Simulation summary

When C14H14I2N2O2Pt (P21/c) is calculated with r2SCAN+rVV10, the volume is 11 Å^3/atom.
When Ga₃Zn₄La₂Ge (P-4m2) is calculated with r2SCAN, the volume is 20 Å^3/atom.
When Cu₂NiLa₃ (Pnma) is calculated with r2SCAN, the volume is 25 Å^3/atom.
When NiN₆H₁₂O₄ (C2/m) is calculated with r2SCAN+U+rVV10, the volume is 8 Å^3/atom.
When PuCu₂RbBr₆ (R-3) is calculated with r2SCAN+rVV10, the volume is 35 Å^3/atom.
When CuPd₂Ni₃ (C2/m) is calculated with r2SCAN, the volume is 12 Å^3/atom.
We ran r2SCAN+U on CaMnSnO4 (Imma) and found that its volume is 14 Å^3/atom.
When Fr3AuSe2 (R-3c) is calculated with r2SCAN+rVV10, the volume is 45 Å^3/atom.
When RhAuZn2 (P4/mmm) is calculated with r2SCAN, the volume is 14 Å^3/atom.
We ran r2SCAN on PtPd₂Mg₃Sc₃ (P-62m) and found that its volume is 19 Å^3/atom.
When ReK₆P₄ (P6₃mc) is calculated with r2SCAN+rVV10, the volume is 31 Å^3/atom.
In the lab, FeC6N2H4Br2 (Pmc21) shows a volume of 14.87 Å³/atom (298 K, diffraction). We ran r2SCAN+rVV10 on FeC₆N₂H₄Br₂ (Pmc2₁) and found that its volume is 14 Å^3/atom.
When CdSb₂S₃Br₂ (C2/m) is calculated with r2SCAN+rVV10, the volume is 26 Å^3/atom.
Experiment gives Tl2Mg(SeO4)2·6H2O (P21/c) a volume of 11.64 Å³/atom (295 K, diffraction). When Tl2Mg(SeO4)2·6H2O (P21/c) is calculated with r2SCAN, the volume is 12 Å^3/atom.
When Pd₈GeSb₂ (Immm) is calculated with r2SCAN, the volume is 17 Å^3/atom.
Measurements on MgNa2SiO4 (Pna21) find a volume of 12.63 Å³/atom (293 K, diffraction). We ran r2SCAN on MgNa₂SiO₄ (Pna2₁) and found that its volume is 13 Å^3/atom.
We ran r2SCAN+rVV10 on HfY₂K₂Se₆ (C2/m) and found that its volume is 30 Å^3/atom.
We ran r2SCAN on Y5Ru4Cu (P4/mmm) and found that its volume is 20 Å^3/atom.
We ran r2SCAN+rVV10 on AcSAt (R-3m) and found that its volume is 39 Å^3/atom.
We ran r2SCAN+rVV10 on K2LiPaS4 (P2/m) and found that its volume is 25 Å^3/atom.
When (NH4)2PdBr6 (Fm-3m) is calculated with r2SCAN+rVV10, the volume is 16 Å^3/atom.
When MnLa₂C₄ (Ibam) is calculated with r2SCAN, the volume is 16 Å^3/atom.
When Rh₃RuCa₂Si₄ (P-4m2) is calculated with r2SCAN, the volume is 17 Å^3/atom.
When AuBiAgTe₃ (P2₁/m) is calculated with r2SCAN+rVV10, the volume is 29 Å^3/atom.
When SrCa2H6 (Immm) is calculated with r2SCAN, the volume is 14 Å^3/atom.
We ran r2SCAN+rVV10 on C₁₈H₁₇FO₂S (P-1) and found that its volume is 9 Å^3/atom.
When CuRhNi₃ (P2₁/m) is calculated with r2SCAN, the volume is 11 Å^3/atom.
We ran r2SCAN+U on CrLaF₆ (R-3m) and found that its volume is 12 Å^3/atom.
We ran r2SCAN on W2Cr (I4/mmm) and found that its volume is 14 Å^3/atom.
When SnAlGa₁₄ (P4/mmm) is calculated with r2SCAN, the volume is 18 Å^3/atom.
When Tl2TeBr6 (P4/mnc) is measured, the volume is 33.10 Å³/atom (diffraction). We ran r2SCAN+rVV10 on Tl2TeBr6 (P4/mnc) and found that its volume is 32 Å^3/atom.
We ran r2SCAN on ZrCuNaSe₂S (Cmcm) and found that its volume is 21 Å^3/atom.